When AgCuI2 (P-4m2) is calculated with r2SCAN+D4, the mean atomic volume is 30.6 A^3/atom.
When AgCl6ScTl2 (C2/m) is calculated with r2SCAN+rVV10, the mean atomic volume is 26.2 A^3/atom.
We ran vdW-DF-cx on In2S2Se2Zn (C2) and found that its mean atomic volume is 25.0 A^3/atom.
When Na2O3Te (P21/c) is measured, the volume is 14.67 Å³/atom (diffraction). When Na2O3Te (P21/c) is calculated with r²SCAN, the mean atomic volume is 14.4 A^3/atom.
We ran r²SCAN on BaCaPd (Pnma) and found that its mean atomic volume is 32.3 A^3/atom.
When Li2MgSn (F-43m) is calculated with r2SCAN+rVV10, the mean atomic volume is 19.2 A^3/atom.
We ran GGA-PBEsol on CaMgN4Zr2 (R-3m) and found that its mean atomic volume is 12.1 A^3/atom.
When CdSiP2 (I-42d) is calculated with r2SCAN+rVV10, the mean atomic volume is 21.0 A^3/atom.
We ran r²SCAN on LiMg2Ni2Sb2 (R3m) and found that its mean atomic volume is 16.6 A^3/atom.
When PRbZn (P63/mmc) is calculated with r2SCANh, the mean atomic volume is 26.1 A^3/atom.
Experiment gives LiGe (I41/a) a volume of 17.23 Å³/atom (293 K, diffraction). When LiGe (R-3m) is calculated with r²SCAN, the mean atomic volume is 18.1 A^3/atom.
We ran r2SCAN+rVV10 on CaCdSb2 (P21/m) and found that its mean atomic volume is 27.2 A^3/atom.
We ran r²SCAN on Nb3ReRu2 (P-3m1) and found that its mean atomic volume is 15.9 A^3/atom.
We ran rev-vdW-DF2 on CNNbO3 (Cm) and found that its mean atomic volume is 15.4 A^3/atom.
We ran r²SCAN on IrLu2Pd (Fm-3m) and found that its mean atomic volume is 19.2 A^3/atom.
We ran r²SCAN on Al2Si2Sr (I4/mmm) and found that its mean atomic volume is 21.3 A^3/atom.